crystal; symmetry; system; theory; remark; result; experiment
Li1 Pt1 Ti4; P4/mmm, tetragonal; -; HSE06; -; electronic DOS in a window of about ±0.2 eV centered on the Fermi energy 0.417 states/eV per atom; -
Sn5Si3; P-43m; -; HSE03; -; calculated bandgap 0.25 eV; -
VSe2; R3m; -; rVV10; -; lowest zone-center optical phonon frequency (negative if imaginary) 117.3 cm-1; -
ordered Mg0.375Hg0.125Zn0.5S; P3m1, trigonal; -; PBEsol; -; calculated Eg^dir 1.145 eV; -
In2 N4 Sc1 Y1; C2/m, monoclinic; -; PBEsol; doubtful; electron effective mass 0.21 m0; -
Hf3 Se4 Te2; P-3m1, trigonal; -; r²SCAN; -; electronic DOS in a window of about ±0.2 eV centered on the Fermi energy 0.122 states/eV per atom; -
La1 Ni4 Sr1; F-43m, cubic; -; LDA; -; calculated bandgap 0.00 eV; -
K1 Si1 Tl1; P-6m2, hexagonal; -; PBEsol; without LO-TO splitting; highest phonon wavenumber at q = 0 (without LO–TO splitting) 272 cm-1; -
Mg1 Te1; R-3m, rhombohedral; -; r²SCAN+D3(BJ); -; "cell length a 4.618 Å; lattice parameter c 21.31 Å; D_calc 3.846 g/cm3; average distance from each atom to its closest neighbor 2.779 Å"; Mg1 Te1 (wurtzite, P63mc): density = 3.85 g/cm³
Cl1 Sb1 Sr4 Te2; I4/mmm, tetragonal; (100) biaxial strain, ε = -2.4%; HSE06; -; calculated Eg^dir 1.581 eV; -
Cu2 Ge1 Sr1; R-3m, rhombohedral; in the SrCu2Sn lattice; r²SCAN; -; "phonon-induced electrical resistivity parallel to the basal plane at 300 K 28.44 micro-ohm cm; phonon-limited electrical resistivity ρc at 300 K 90.65 micro-ohm cm; λe-ph 0.479; 300 K electron mean free path 6.613 nm"; -
ordered Mg0.5Zn0.5Se0.75Te0.25; Cm, monoclinic; -; PBEsol; -; "Hill shear modulus 17.93 GPa; Hill Young's modulus EH 48.06 GPa; highest Γ-point phonon frequency of the simulation cell 304.3 cm-1; mixing energy relative to Zn4Se3Te and Mg4Se3Te in the Cm structure 37.76 meV/atom; Poisson's ratio (Hill) 0.340; isotropic aggregate VP 4.107 km/s"; -
Br2 Ge1 I1; C2/m, monoclinic; at 8 gigapascals; rVV10; -; lowest zone-center optical phonon frequency (negative if imaginary) 44.03 cm-1; -
3R-WS2; -; at 1.5 gigapascals; r²SCAN+D3(BJ); without LO-TO splitting; highest phonon wavenumber at q = 0 (without LO–TO splitting) 441 cm-1; WS2 (P63/mmc): highest zone-centre phonon = 438 cm⁻¹ (at 300 K, by infrared reflectance, on a pressed pellet)
Mg3Cu2In; P4/mmm; +1.5% biaxial strain in the (001) plane; PBEsol; -; electronic DOS in a window of about ±0.2 eV centered on the Fermi energy 0.301 states/eV per atom; -
Bi1 F6 Rb3; R3, rhombohedral; -; r²SCAN; doubtful; harmonic average of the effective mass of holes over crystal directions 4.442 m0; -